With PBE, we obtain for ordered Sn0.5Si0.5O2 (No. 12) (remark: doubtful: it includes the strain energy of another functional's geometry) an energy of formation of -1.78 eV/atom.
Calculations on NiCu2Zn (P4/mmm) with AM05 yield a volume of 11.4 Å³/atom. Experiment gives it a volume of 12.01 Å³/atom (diffraction).